Computed values

rhombohedral MgZn₄S₄Se (space group R3m, no. 160), uniaxially strained by -0.75% along [1-100] | PET-MAD-S 1.6 (machine-learned potential) | volume: 20.7 Å³/atom
MgZnGeO4 (space group Imma), +1% uniaxial strain along [100] | PBEsol | a: 5.933 Å | unit cell dimension b: 5.897 Å | c lattice constant: 8.510 Å | crystallographic density Dx: 5.049 g/cc | mean nearest-neighbour (NN) spacing: 1.940 Å | minimum first-shell distance around O: 1.868 Å
tetragonal YPdGaO₄ (space group I4mm, no. 107) | PW91 | calculated band gap: 0.00 eV
hexagonal dicobalt germanide (Co₂Ge) (space group P6₃/mmc, no. 194), at 16 GPa | PW91 | density of states N(E) averaged over approximately EF ± 0.2 eV: 0.921 states/eV per atom
hexagonal YAgO₂ (space group P6₃/mmc, no. 194), +3.6% biaxial strain parallel to (0001) | PBE | volume: 17.7 Å³/atom
trigonal CdZnSSe (space group P3m1, no. 156), -1.5% biaxial strain parallel to (11-20) | r2SCAN | directionally averaged hole effective mass (harmonic mean): 0.404 m₀ | strain energy per atom: 3.449 meV/atom | average of the two in-plane principal stresses (tension taken as positive): -1.408 GPa
triclinic Al₃GaB₂N₆ (space group P1, no. 1) | HSE06 | calculated min. direct gap: 5.928 eV
orthorhombic CsAu₂Br₃ (space group Cmcm, no. 63) | PBEsol (remark: doubtful: it includes the strain energy of another functional's geometry) | ΔEf: -0.65 eV/atom
CdF2 (space group P42/mnm) | revPBE (remark: without LO-TO splitting) | highest Γ-point phonon frequency: 425 cm-1; vs expt.: CdF2 (Fm-3m): highest zone-centre phonon = 315 cm⁻¹ (300 K, Raman scattering)
monoclinic HZO (HfZrO₄) (space group P2₁/c, no. 14) | MACE-MPA-0 (machine-learned potential) | volume: 13.0 Å³/atom
CoNiCu (space group I4mm), -1% uniaxial strain along [110] | EAM (force field) | volume: 11.2 Å³/atom
IrCoNiAl3 (space group P3m1) | LDA | calculated band gap: 0.00 eV
monoclinic VMoS₄ (space group P2₁/c, no. 14), at 5 GPa | PBE | a: 5.826 Å | unit cell dimension b: 5.834 Å | c lattice constant: 5.833 Å | crystallographic density Dx: 4.610 g/cc | mean nearest-neighbour (NN) spacing: 2.398 Å | average of the 6 shortest interatomic distances from the Mo site: 2.412 Å
tetragonal YScN₂ (space group I4₁/amd, no. 141) | PET-OMat-S (machine-learned potential) | second-order elastic constant C44: 130.6 GPa | νH: 0.203 | polycrystalline longitudinal sound velocity: 8.192 km/s | speed of sound (shear waves, polycrystal): 5.001 km/s | θD from elastic constants: 696.0 K
monoclinic SiGe (space group Cm, no. 8), uniaxially strained by +1.2% along [010] | PBEsol | maximum first-shell bond length around germanium: 2.460 Å | mean transverse strain ε_trans: -0.253 %
monoclinic Al₅PAs₂Sb₂ (space group Cm, no. 8), lattice fixed to that of Ga₅PAs₂Sb₂ | PBE | calculated band gap: 0.92 eV